TbPO4 [I41/amd] / BEEF-vdW, under hydrostatic pressure / incompressibility: 125 GPa
auric chloride [P21/c] / r2SCAN-L / unit cell dimension a: 6.586 Å / b: 11.159 Å / unit-cell parameter c: 6.532 Å / lattice angle β: 112.89 degrees [experiment: a = 6.57, b = 11.04, c = 6.44 Å (X-ray cell quoted from Acta Cryst. 11, on the paper's own axes)]
tetraberyllium boride [P4/nmm] / DFT (PBE) / mean atomic volume: 8 Å^3/atom [experiment: volume 8.00 Å³/atom (diffraction)]
α-samarium metal [R-3m] / r2SCAN+D4 / longitudinal wave velocity vl: 2.94 km s⁻¹ / transverse sound velocity: 1.74 km s⁻¹ / characteristic Debye temperature Θ: 176 K [experiment: longitudinal speed of sound 2.89 km/s, transverse speed of sound 1.64 km/s, Debye temperature 169 K (calorimetric)]
GdFeO3-type YTiO3 / HSEsol / mean atomic volume: 11 Å^3/atom [experiment: volume 11.47 Å³/atom (127 K, diffraction)]
sellaite (magnesium difluoride) / DFT (PBEsol) (remark: the highest of several in any direction) / LO phonon frequency at Γ: 605 cm⁻¹
MgFe2O4 [Imma] / PBE0 / magnetization M: 0.0 μ_B/atom [experiment: MgFe2O4 (spinel, Fd-3m): saturation moment per atom 0.157 μB (0 K)]
Y-211 [Pnma] / revPBE / formation energy: -2.5 eV per atom [experiment: formation enthalpy -2656 kJ/mol (orthorhombic Pnma, 298 K, dissolution calorimetry)]
NiTa2O6 [P42/mnm], on the r2SCAN+U structure / PBEsol with its own U and V / site-resolved spin magnetic moment of Ni: 1.72 Bohr magnetons [experiment: ordered moment 1.6 μB (for Ni, 1.5 K, neutron powder diffraction)]
cervantite (antimony dioxide) / B3LYP / unit cell dimension a: 5.544 Å / b: 4.906 Å / unit-cell parameter c: 11.965 Å [experiment: a = 5.444, b = 4.809, c = 11.769 Å (cervantite (orthorhombic), 300 K, powder XRD full-profile refinement, on the paper's own axes)]
rhombohedral neodymium aluminum oxide / r2SCAN0 / optical permittivity ε_opt: 3.89
zircon-type ScPO4 [I41/amd] / r2SCANh / highest vibrational frequency at Γ including longitudinal-transverse optical splitting: 1224 cm⁻¹
InSb2S4Cl [C2/m] / vdW-DF3-opt2 / unit cell dimension a: 19.845 Å / b: 3.873 Å / unit-cell parameter c: 11.421 Å / lattice angle β: 118.36 degrees [experiment: a = 19.877, b = 3.852, c = 11.484 Å (293 K, X-ray diffraction, on the paper's own axes)]
hcp cobalt metal [P63/mmc] / AM05 / incompressibility: 245 GPa [experiment: bulk modulus 182 GPa]
triphylite (lithium iron(II) phosphate) / optB86b-vdW (remark: in its own antiferromagnetic order) / magnetization M: 0.0 μ_B/atom [experiment: saturation moment per atom 0.6286 μB (orthorhombic olivine, single crystal, in a saturating field, 5 K, pulsed-field magnetization)]
Cs2ZnGe3S8 [P21/c] / revPBE+D3 (remark: it relaxed far from the starting structure) / unit cell dimension a: 7.257 Å / b: 16.944 Å / unit-cell parameter c: 14.865 Å / lattice angle β: 124.51 degrees